DFT results

Formula  Symmetry  System  observed  Method  Remark  Computed lowest direct band-gap energy E_dir [eV]
Al2BAs3(11-20) surface  P3m1  3.8 Å slab  -  HSE06@PBE  -  2.272
lithium tetraselenophosphate (Li3PSe4)  I-42m  (100) facet, 8.9 Å slab  -  GGA-PBE  -  1.264
tetragonal strontium hafnium oxide(100) surface  I4/mcm  8.7 Å slab  SrHfO3 (Pnma): band gap = 6.1 eV (film, spectroscopic ellipsometry)  GGA-PBE  doubtful  3.588
baddeleyite-type TaNO(001) surface  -  7.7 Å slab  bulk TaNO (P21/c): smallest direct gap = 2.67 eV (powder, optical)  HSE06@PBE  -  3.243
HfSSe  P3m1  2D slab, 2-layer-thick film  -  HSE06@PBE  -  2.524
Ga4TeSe2S  P2/m  -  -  PBE+D3(BJ)  -  0.766
zinc-blende cadmium monoxide(110) surface  -  7.3 Å slab  CdO (Fm-3m): smallest direct gap = 2.22 eV (polycrystal, optical, degenerate n-type, annealed at 800 C, Burstein-shifted, photocurrent spectroscopy)  HSE  -  1.751
NaLiAl2Se4  C2221  (010) surface, 9.6 Å film  -  HSE06@PBE  -  2.060
Sr2PH(11-20) surface  P3m1  4.4 Å slab  -  HSE  -  2.066
TlSbTe2  R-3m  (11-20) surface, 11.2 Å film  -  HSE  -  0.548
Hf3ZrSe8  C2/m  -  -  r2SCAN+D3(BJ)  -  0.932
boron nitride (BN)  P-6m2  2D slab, 4-layer-thick film  BN (hexagonal (h-BN), P63/mmc): smallest direct gap = 6.4 eV (film, 300 K, photocurrent spectroscopy)  HSE  -  5.841